DFT results

Ge3HfF10 in Pmmm by DFT (PBE) → directional harmonic mean hole mass ⟨1/m$_{h}$*⟩⁻¹ 1.849 mₑ
cubic InMg$_{2}$Mn in Fm$\bar{3}$m, #225 by DFT (PBE) → D(E) averaged from about 0.2 eV below to about 0.2 eV above E$_{F}$ 0.642 states/eV per atom, average v$_{F}$ 5.365 10⁵ m/s, spin polarization P close to the Fermi level -46.25 %, VRH shear modulus G 12.90 GPa, modulus of elasticity (Hill average) 35.51 GPa, elastic stiffness coefficient c$_{11}$ 48.80 GPa
tetragonal MgCl$_{2}$ (magnesium chloride) in P4$_{2}$/mnm, #136, (001) biaxial strain, ε = +2% by MACE-MPA-0 (machine-learned potential) → ΔE vs. the undeformed cell 2.663 meV atom⁻¹, average of the two in-plane principal stresses (tension taken as positive) 0.886 GPa
tetragonal NbO$_{8}$Rb$_{3}$ in I$\bar{4}$2m, #121 by optB88-vdW → theoretical bandgap energy 2.86 eV
R8 Si in R-3 by DFT (PBEsol) → mean atomic volume 17.8 Å^3/atom; vs experimental value: Si (Fd-3m): volume = 20.02 Å³/atom (298 K, diffraction)
rhombohedral Sr$_{2}$NH (strontium nitride hydride) in R$\bar{3}$m, #166 by DFT (PBE) → ΔE$_{f}$ -0.62 eV atom⁻¹
Ga2O3 in R3m, on the lattice of Al2O3 by DFT-LDA → theoretical smallest valence-to-conduction band gap at the same k-point 3.077 eV; vs experimental value: unstrained Ga2O3 (β, C2/m): smallest direct gap = 4.9 eV (ARPES)
ZnNi2O4 in Imma by DFT (PBE) → magnetization M 0.11 Bohr magnetons per atom
rhombohedral Pb$_{6}$S$_{7}$Sn in R$\bar{3}$, #148 by DFT (PBE) → bulk modulus B 53 GPa
rhombohedral CIn$_{2}$S in R3m, #160, (0001) biaxial strain, ε = +2% by DFT-LDA → ΔE vs. the undeformed cell 9.243 meV atom⁻¹, average of the two in-plane principal stresses (tension taken as positive) 3.545 GPa
triclinic AgLuO$_{12}$V$_{4}$ in P$\bar{1}$, #2 by r2SCAN+D3(BJ) (remark: doubtful) → electron band mass 2.57 mₑ
MoSe$_{4}$Ta, two-dimensional structure by DFT (r2SCAN) → work function 5.57 eV
hexagonal SiO$_{2}$ (silica) in P6$_{3}$22, #182, under an applied pressure of 2 GPa by DFT (PBE) (remark: without LO-TO splitting) → ω$_{max}$(Γ) 1251 1/cm; vs experimental value: SiO2 (P42/mnm) at ambient pressure: highest zone-centre phonon = 966.2 cm⁻¹ (Raman)
trigonal Hg$_{2}$PbSTe$_{2}$ in P3m1, #156 by MACE-MPA-0 (machine-learned potential) (remark: without LO-TO splitting) → ω$_{max}$(Γ) 171 1/cm
rhombohedral AgAlCu$_{2}$ in R3m, #160 by DFT (PBEsol) → mean atomic volume 13.8 Å^3/atom
rhombohedral ordered LiCl$_{0.5}$I$_{0.5}$ in R$\bar{3}$m, #166, (10$\bar{1}$0) biaxial strain, ε = -1.2% by DFT-LDA (remark: without LO-TO splitting) → ω$_{max}$(Γ) 358 1/cm
orthorhombic ordered In$_{0.2}$Ga$_{0.2}$Al$_{0.6}$P in Imm2, #44 by PET-MAD-S 1.6 (machine-learned potential) → bulk modulus B 77 GPa
akimotoite (magnesium metasilicate), under an applied pressure of 2.5 GPa by PET-OMat-S (machine-learned potential) → enthalpy relative to the Cm phase -248.4 meV atom⁻¹
monoclinic Se$_{4}$SnV in P2/m, #10 by rVV10 → theoretical bandgap energy 0.00 eV
trigonal AlN$_{2}$Nb in P$\bar{3}$m1, #164, (0001) biaxial strain, ε = -1.2% by MACE-MPA-0 (machine-learned potential) → ΔE vs. the undeformed cell 5.836 meV atom⁻¹, average of the two in-plane principal stresses (tension taken as positive) -8.069 GPa
tetragonal ordered BaHf$_{0.25}$Zr$_{0.25}$Ti$_{0.5}$O$_{3}$ in I4/mmm, #139 by DFT (PBEsol) → theoretical smallest valence-to-conduction band gap at the same k-point 2.353 eV
tetragonal CaNb$_{2}$O$_{6}$Pb in P4mm, #99 by DFT (PBEsol) → D(E) averaged from about 0.2 eV below to about 0.2 eV above E$_{F}$ 0.313 states/eV per atom
tetragonal ordered Sn$_{0.2}$Si$_{0.3}$Ge$_{0.5}$ in I$\bar{4}$m2, #119 by MS2 → theoretical bandgap energy 0.42 eV
monoclinic TiSiO$_{4}$ (titanium orthosilicate) in P2, #3, (100) biaxial strain, ε = -1.5% by DFT (PBEsol) → unit-cell edge length a 5.816 Å, b-axis length 5.252 Å, unit cell dimension c 9.101 Å, mass density 2.507 g/cm3, avg. NN distance r$_{NN}$ 1.676 Å, minimum first-shell distance around O 1.626 Å